First-principles data

| Compound | Space group | Case | Method | Remark | Result |
|---|---|---|---|---|---|
| Ta2PtSe7 | C2/m | - | r2SCAN+D4 | - | average volume per atom 22.7 Å³/atom |
| Rb₂VO₃ | Cmcm, orthorhombic | - | r2SCAN+U | - | D_calc 4.39 g/cm3; energy relative to competing phases 20 meV/atom |
| Ti₁₂Ga₃Ge | P6̄m2, hexagonal | (0001) facet | the study of adsorption in HSE06+D4 (starting from r2SCAN's structures) | on one of two sides that nearly tie | H adsorption energy (HSE06+D4) -1.63 eV |
| Ti₁₁Se₄ | C2/m, monoclinic | (001) facet | r²SCAN | - | surface energy σ 1.25 J m⁻² |
| BaSeO₃ (barium selenite) | P2₁/m, monoclinic | - | PBEsol ΔSCF, scaled to measurement | - | estimated E_abs (Ce³⁺, lowest 4f→5d) 3.92 eV |
| maricite sodium iron(II) phosphate | - | (110) facet | r2SCAN+rVV10 | - | ionisation potential from a semi-local functional 4.69 eV; depth of the conduction band minimum below the vacuum level in semilocal DFT 3.54 eV |
| ordered ZnSn₀.₅Si₀.₅P₂ | I4̄, tetragonal | - | HSE06 | - | calculated minimum direct band gap 2.17 eV; calculated electronic band gap E_g with SOC included 1.91 eV |
| Ba₂CdAs₂ | Cmc2₁, orthorhombic | (100) facet, atoms: as cut | HSE06, as a correction to r2SCAN+rVV10 | - | IP_HSE06 3.79 eV; E_vac − E_C (HSE06) 2.61 eV |
| MgHfO3 | R3c | - | HSE06 | - | formation energy per atom -3.27 eV per atom |
| Ga₃₆TeSe₃₅ | P3m1, trigonal | - | HSE06+D3 | - | formation energy per atom -0.66 eV per atom |
| La₂Al₇ | P3̄m1, trigonal | (101̄0) facet | r²SCAN | - | electron work function 3.26 eV |
| DyMn2Si2 | I4/mmm | (103) surface | r²SCAN | - | electron work function 3.81 eV |